We ran GGA-PBEsol on Cu2InAlO4 (P-6m2) (+2% uniaxial strain along [0001], other dimensions held) (remark: doubtful) and found that its E_strain is 6.086 meV/atom.
When murashkoite (FeP) is calculated with GGA-PBE, the cell length a is 5.159 Å, the lattice parameter b is 3.049 Å, the c is 5.771 Å, the volumetric mass density is 6.353 g/cc, the average distance from each atom to its closest neighbor is 2.227 Å and the shortest bond length from P to its first coordination sphere is 2.227 Å. Experimentally, it has a = 5.197, b = 3.099, c = 5.794 Å (orthorhombic MnP-type, 300 K, Pnma setting, diffraction, on the paper's own axes) and a density of 6.07 g/cm³ (MnP type, 298 K).
When anti-Th3P4-type La4Bi3 is calculated with vdW-DF-C09, the average volume per atom is 33.4 Å^3/atom.
When PtNiGe2 (Pmc21) (-1% uniaxial strain along [001]) is calculated with GGA-PBEsol, the electronic density of states near the Fermi level (within about 0.2 eV) is 0.297 states/eV per atom, the E_strain is 0.756 meV/atom and the σ_uniaxial (tensile > 0) is -1.470 GPa.
When Cu3Mn2VO6 (Cm) is calculated with PBE+U, the net magnetization is 0.00 μ_B/atom.
When Hf3SnO8 (P-4m2) (at 4 GPa) is calculated with GGA-PBEsol, the effective mass of electrons is 0.44 m_0.
When antiperovskite Ni3GaN is calculated with AM05, the average volume per atom is 10.4 Å^3/atom.
We ran PET-OMat-S (machine-learned potential) on BAlP2 (R3m) and found that its E_form is -0.23 eV/atom.
When hcp Ir (P63/mmc) is calculated with PBEsol+SOC, the electronic density of states near the Fermi level (within about 0.2 eV) is 1.167 states/eV per atom and the mean Fermi velocity ⟨v_F⟩ is 4.987 10⁵ m/s.
When Zn4S3Te (Cm) is calculated with mBJ, the effective mass of electrons is 0.27 m_0.
We ran GGA-PBEsol on Li2VNbO6 (R-3) and found that its average volume per atom is 9.8 Å^3/atom.
We ran GGA-PBEsol on NaZnAs (P4/nmm) and found that its bulk elastic modulus is 42 GPa.
When MgSiSb2 (P3m1) is calculated with r²SCAN, the electronic density of states near the Fermi level (within about 0.2 eV) is 0.341 states/eV per atom and the mean Fermi velocity ⟨v_F⟩ is 3.325 10⁵ m/s.
When Ru2GaP (P21) (-2% uniaxial strain along [001]) is calculated with r²SCAN (remark: doubtful: the gap is so narrow that the bands may be crossed or inverted), the calculated band gap E_g is 0.10 eV.
We ran GGA-PBEsol on Sr6N2PSb (P4/mmm) (on the lattice of Ca6N2PSb) (remark: without LO-TO splitting) and found that its highest optical phonon frequency at Γ is 535 1/cm.
When Mn3Co2Ni (P4/mmm) (-0.8% biaxial strain in the (001) plane) is calculated with GGA-PBE, the out-of-plane strain ε_⊥ for the (001) orientation is 0.831 %.
When NaAlTe2 (I4/mcm) (+3% uniaxial strain along [100]) is calculated with GGA-PBEsol, the calculated band gap E_g is 1.26 eV.
When AuSn2Sb2 (Aea2) is calculated with RPBE (remark: doubtful), the electronic density of states near the Fermi level (within about 0.2 eV) is 0.491 states/eV per atom.
When LiBe2SiGe (P4/nmm) (-1.5% biaxial strain in the (001) plane) is calculated with GGA-PBE, the cell length a is 3.698 Å, the c is 10.18 Å, the volumetric mass density is 2.999 g/cc, the average distance from each atom to its closest neighbor is 2.368 Å, the shortest bond length from Be to its first coordination sphere is 2.197 Å and the largest Be–ligand distance in the first coordination shell is 2.382 Å.
When K2PtH4 (I4/mmm) (-0.8% uniaxial strain along [100]) is calculated with HSE06@PBE, the calculated band gap E_g is 3.82 eV.
When Ag2CuNi (P4/mmm) (at 16 GPa) is calculated with GGA-PBEsol, the cell length a is 3.767 Å, the c is 3.552 Å, the volumetric mass density is 11.13 g/cc, the average distance from each atom to its closest neighbor is 2.589 Å and the ⟨d_NN⟩ (Ni site, 12-fold coordination) is 2.614 Å.
We ran GGA-PBEsol on Cd3BeS3Se (P3m1) and found that its volumetric mass density is 4.763 g/cc, its average distance from each atom to its closest neighbor is 2.397 Å, its cell length a is 3.964 Å, its c is 13.36 Å and its ⟨d_NN⟩ (Be site, 4-fold coordination) is 2.316 Å.
When WMoO6 (P4mm) (+2% biaxial strain in the (001) plane) is calculated with HSE06@PBE, the calculated band gap E_g is 1.76 eV.
When GeSi3O8 (P3) (+1.6% uniaxial strain along [0001]) is calculated with GGA-PBEsol, the hole effective mass (harmonic mean over directions) is 1.919 m_0, the E_strain is 2.491 meV/atom and the σ_uniaxial (tensile > 0) is 3.152 GPa.
When ScInN2 (R-3m) (-1% biaxial strain in the (0001) plane) is calculated with PET-OMAD-S (machine-learned potential), the E_strain is 3.169 meV/atom and the average in-plane stress (tensile positive) is -4.367 GPa.
When Cd3PbS4 (Cmmm) is calculated with GGA-PBEsol, the calculated band gap E_g is 0.00 eV.
When BeReN2 (P63/mmc) is calculated with MACE-MPA-0 (machine-learned potential) (remark: without LO-TO splitting), the highest optical phonon frequency at Γ is 608 1/cm.
We ran PBE+D4 on Ag2CaH2Cl2 (P4/mmm) and found that its lowest optical phonon frequency at Γ (imaginary shown as negative) is -826.6 1/cm.
When GaBN2 (Pmm2) is calculated with vdW-DF, the average volume per atom is 13.3 Å^3/atom.
When beta-quartz GeO2 (at 8 GPa) is calculated with GGA-PBEsol (remark: doubtful), the calculated min. direct gap is 3.584 eV. As measured, GeO2 (rutile, P42/mnm) at ambient pressure has a band gap of 4.6 eV (single crystal, spectroscopic ellipsometry).
We ran MACE-MPA-0 (machine-learned potential) on ScAlO3 (C2/m) (remark: without LO-TO splitting) and found that its highest optical phonon frequency at Γ is 742 1/cm.
When Pd3Nb2S8 (Pbam) (-0.75% biaxial strain in the (001) plane) is calculated with GGA-PBE, the average volume per atom is 21.2 Å^3/atom.